Calculated properties

Sr2Te5F2 in Cmcm, orthorhombic / rev-vdW-DF2 / volumetric mass density 5.51 g cm⁻³ / energy above the lowest-energy combination of other phases 120 meV per atom / total density of states (TDOS) at EF 0.32 per eV per atom
Ga3AlO6 in R-3 / HSE / computed smallest direct gap 5.42 eV / computed SOC-corrected band gap 5.28 eV [expt.: Al0.5Ga1.5O3 (alloy, monoclinic beta, C2/m): band gap = 5.15 eV (film, XPS energy loss onset)]
Mg14CdZnO16 in P4/mmm, tetragonal / r²SCAN / average volume per atom 9.6 A^3/atom
Bi2ZnO4 in P4/ncc, tetragonal / r2SCANh / magnetic moment 0.00 Bohr magnetons per atom
Nb3C in Pmmn, orthorhombic / r²SCAN / ΔEf -0.36 eV/atom
CsRbHfMoN4 in P2_13, cubic / r²SCAN / ΔEf -0.94 eV/atom
MgCdSb2 in P212121, temperature: 300, bands: hse06, carriers: electrons, doping: 19 / strained cells' levels (r2SCAN, without spin-orbit coupling) / electron DP constant 1.4 eV
Ti2Nb in P6/mmm, hexagonal / r²SCAN / G-modulus 35 GPa / E 97 GPa
Sr2HfO4 in Pbca, orthorhombic / PBE0 / PBE0 band gap 6.41 eV
ScAlO3 in C2/m, monoclinic / r²SCAN / average sound velocity vm 5.42 km s⁻¹ / maximum sound velocity over all directions 10.01 km s⁻¹ / minimum acoustic velocity v_min over all propagation directions 3.94 km s⁻¹ / characteristic acoustic impedance of the polycrystalline material 31.7 MRayl / Cahill minimum thermal conductivity κ_min at 300 K 1.48 W/m-K
Sn3SeS2 in Pnma, orthorhombic, temperature: 900, bands: hse06, carriers: electrons, doping: 19 / strained cells' stresses (r2SCAN+rVV10) / P-wave modulus M as provided to AMSET 59 GPa
Ti2Nb3Ir4AuGe5 in I-4m2, tetragonal, temperature: 300 / Boltzmann equation in PET-MAD, on a structure that the potential relaxed and DFT didn't / average κL at 300 K (MLIP, BTE) 13.77 W/m-K / MLIP-BTE lattice thermal conductivity κL in the best-conducting direction at 300 K 15.79 W/m-K / smallest eigenvalue of κ_lat (ML potential, phonon BTE, T = 300 K) 9.74 W/m-K / max/min LTC anisotropy at 300 K (MLIP-BTE) 1.62 / Tr(κL)/3 of the isotope-pure crystal at 300 K from the phonon Boltzmann equation with an ML interatomic potential 14.24 W/m-K / MLIP-BTE average phonon linewidth normalized by frequency at 300 K 0.35 %